{"compound": "naquite (FeSi)", "method": "GGA-PBEsol", "density [g/cm³]": 6.517, "mean distance to the nearest neighbour [Å]": 2.260, "lattice constant a [Å]": 4.406, "mean distance from the Fe site to its 4 nearest neighbours [Å]": 2.286, "experiment": "density 5.95 g/cm³ (fersilicite), a = 4.483 Å"}
{"compound": "ordered NaTa0.5Nb0.5O3", "space_group": "R-3, No. 148", "method": "GGA-PBE", "density [g/cm³]": 5.668, "mean distance to the nearest neighbour [Å]": 2.083, "lattice constant a [Å]": 5.546, "lattice constant c [Å]": 13.72, "mean distance from the Na site to its 3 nearest neighbours [Å]": 2.441}
{"compound": "Mg4As2O9", "space_group": "P-3", "system": "P-3 order with 67% unlike pairs", "method": "GGA-PBE", "density [g/cm³]": 4.261, "mean distance to the nearest neighbour [Å]": 1.897, "lattice constant a [Å]": 5.079, "lattice constant c [Å]": 13.64}
{"compound": "paraelectric LiTaO3", "method": "GGA-PBEsol", "density [g/cm³]": 7.367, "mean distance to the nearest neighbour [Å]": 1.973, "lattice constant a [Å]": 5.190, "lattice constant c [Å]": 13.68, "mean distance from the Ta site to its 6 nearest neighbours [Å]": 1.983, "experiment": "a = 5.22, c = 13.763 Å (trigonal); LiTaO3 (trigonal, R3c): density 7.45 g/cm³ (single crystal, 298 K)"}
{"compound": "ScB5N6", "space_group": "P3m1", "method": "GGA-PBE", "density [g/cm³]": 3.587, "mean distance to the nearest neighbour [Å]": 1.609, "lattice constant a [Å]": 2.666, "lattice constant c [Å]": 13.77, "mean distance from the Sc site to its 4 nearest neighbours [Å]": 1.982}
{"compound": "W3TaSe3Te5", "space_group": "Pm, No. 6", "method": "r2SCAN+D3(BJ)", "density [g/cm³]": 9.210, "mean distance to the nearest neighbour [Å]": 2.640, "lattice constant a [Å]": 6.258, "lattice constant b [Å]": 3.409, "lattice constant c [Å]": 13.62, "β of the conventional cell [°]": 94.24}
{"compound": "B2 MgLa", "method": "GGA-PBEsol", "density [g/cm³]": 4.539, "mean distance to the nearest neighbour [Å]": 3.385, "lattice constant a [Å]": 3.908, "mean distance from the La site to its 8 nearest neighbours [Å]": 3.385, "experiment": "a = 3.98 Å (B2)"}
{"compound": "TaWO4", "space_group": "P-6m2, No. 187", "method": "rev-vdW-DF2", "density [g/cm³]": 9.883, "mean distance to the nearest neighbour [Å]": 2.066, "lattice constant a [Å]": 2.900, "lattice constant c [Å]": 9.889, "mean distance from the O site to its 3 nearest neighbours [Å]": 2.066}
{"compound": "KTlO2", "space_group": "R-3m", "method": "GGA-PBE", "density [g/cm³]": 6.954, "mean distance to the nearest neighbour [Å]": 2.460, "lattice constant a [Å]": 3.506, "lattice constant c [Å]": 18.54, "mean distance from the K site to its 6 nearest neighbours [Å]": 2.759, "experiment": "a = 3.427 Å (CsCl2I type)"}
{"compound": "CuPt-ordered In0.5Ga0.5Sb", "method": "GGA-PBEsol", "density [g/cm³]": 5.622, "mean distance to the nearest neighbour [Å]": 2.695, "lattice constant a [Å]": 4.468, "lattice constant c [Å]": 21.94, "mean distance from the Sb site to its 4 nearest neighbours [Å]": 2.740}
{"compound": "LiTi3Se6", "space_group": "P-3m1, No. 164", "method": "PBE+D3(BJ)", "density [g/cm³]": 5.355, "mean distance to the nearest neighbour [Å]": 2.554, "lattice constant a [Å]": 3.514, "lattice constant c [Å]": 18.11, "mean distance from the Se site to its first shell of neighbours [Å]": 2.567}
{"compound": "Sn2SbNbO6", "space_group": "Amm2, No. 38", "method": "GGA-PBEsol", "density [g/cm³]": 5.566, "mean distance to the nearest neighbour [Å]": 2.015, "lattice constant a [Å]": 6.330, "lattice constant b [Å]": 3.776, "lattice constant c [Å]": 13.68, "mean distance from the Sn site to its 5 nearest neighbours [Å]": 2.405}
{"compound": "LaScAl2O6", "space_group": "I-42m", "method": "r²SCAN", "density [g/cm³]": 5.449, "mean distance to the nearest neighbour [Å]": 1.975, "lattice constant a [Å]": 5.224, "lattice constant c [Å]": 7.454, "mean distance from the Sc site to its 12 nearest neighbours [Å]": 2.625}
{"compound": "AlCu", "space_group": "P4/nmm, No. 129", "method": "GGA-PBE", "density [g/cm³]": 5.406, "mean distance to the nearest neighbour [Å]": 2.563, "lattice constant a [Å]": 2.869, "lattice constant c [Å]": 6.759, "mean distance from the Al site to its 12 nearest neighbours [Å]": 2.774, "experiment": "AlCu (η, C2/m): density 5.31 g/cm³"}
{"compound": "Al2B2N3Sb", "space_group": "Cm", "method": "GGA-PBEsol", "density [g/cm³]": 3.660, "mean distance to the nearest neighbour [Å]": 1.685, "lattice constant a [Å]": 16.50, "lattice constant b [Å]": 2.679, "lattice constant c [Å]": 4.942, "β of the conventional cell [°]": 96.08}
{"compound": "Nb2TaRe", "space_group": "P2/m, No. 10", "method": "GGA-PBEsol", "density [g/cm³]": 13.84, "mean distance to the nearest neighbour [Å]": 2.736, "lattice constant a [Å]": 2.814, "lattice constant b [Å]": 4.538, "lattice constant c [Å]": 5.288, "β of the conventional cell [°]": 100.8}
{"compound": "ZrRu6Si6", "space_group": "P6/mmm", "method": "r²SCAN", "density [g/cm³]": 7.673, "mean distance to the nearest neighbour [Å]": 2.438, "lattice constant a [Å]": 5.349, "lattice constant c [Å]": 7.566, "mean distance from the Ru site to its 10 nearest neighbours [Å]": 2.600}
{"compound": "Cd3Zn2O5", "space_group": "R-3m", "method": "GGA-PBEsol", "density [g/cm³]": 7.869, "mean distance to the nearest neighbour [Å]": 2.229, "lattice constant a [Å]": 3.183, "lattice constant c [Å]": 39.54, "mean distance from the Cd site to its 6 nearest neighbours [Å]": 2.329}
{"compound": "BaHfV2O7", "space_group": "Imma, No. 74", "method": "r²SCAN", "density [g/cm³]": 6.575, "mean distance to the nearest neighbour [Å]": 1.977, "lattice constant a [Å]": 6.917, "lattice constant b [Å]": 7.314, "lattice constant c [Å]": 10.58, "mean distance from the V site to its 6 nearest neighbours [Å]": 1.981}
{"compound": "La2FeAlO6", "space_group": "I4/m, No. 87", "system": "+1.5% (110) biaxial strain", "method": "GGA-PBE", "remark": "doubtful: the cells may be in different spin or electronic states, so their differences needn't come from the stated change", "density [g/cm³]": 6.403, "mean distance to the nearest neighbour [Å]": 2.046, "shortest distance from Fe to its first shell of neighbours [Å]": 2.021, "longest distance from Fe to its first shell of neighbours [Å]": 2.046, "strain normal to the (110) plane [%]": 0.527}
{"compound": "NbMo", "space_group": "Cmmm", "method": "GGA-PBE", "density [g/cm³]": 9.331, "mean distance to the nearest neighbour [Å]": 2.780, "lattice constant a [Å]": 3.229, "lattice constant b [Å]": 4.599, "lattice constant c [Å]": 4.526, "mean distance from the Mo site to its 8 nearest neighbours [Å]": 2.795}
{"compound": "cubic double perovskite Sr2CrReO6", "system": "-0.5% (001) biaxial strain", "method": "GGA-PBE", "remark": "doubtful", "density [g/cm³]": 6.984, "mean distance to the nearest neighbour [Å]": 2.120, "shortest distance from Sr to its first shell of neighbours [Å]": 2.769, "longest distance from Sr to its first shell of neighbours [Å]": 2.781, "strain normal to the (001) plane [%]": 0.385}
{"compound": "MgCuO2", "space_group": "Ama2, No. 40", "method": "GGA-PBE", "density [g/cm³]": 3.944, "mean distance to the nearest neighbour [Å]": 1.962, "lattice constant a [Å]": 6.473, "lattice constant b [Å]": 7.924, "lattice constant c [Å]": 7.871, "mean distance from the Cu site to its 4 nearest neighbours [Å]": 1.990}
{"compound": "Cd7SnS4Se4", "space_group": "Cmmm, No. 65", "method": "GGA-PBEsol", "density [g/cm³]": 6.577, "mean distance to the nearest neighbour [Å]": 2.755, "lattice constant a [Å]": 7.852, "lattice constant b [Å]": 15.70, "lattice constant c [Å]": 5.530, "mean distance from the Cd site to its 6 nearest neighbours [Å]": 2.767}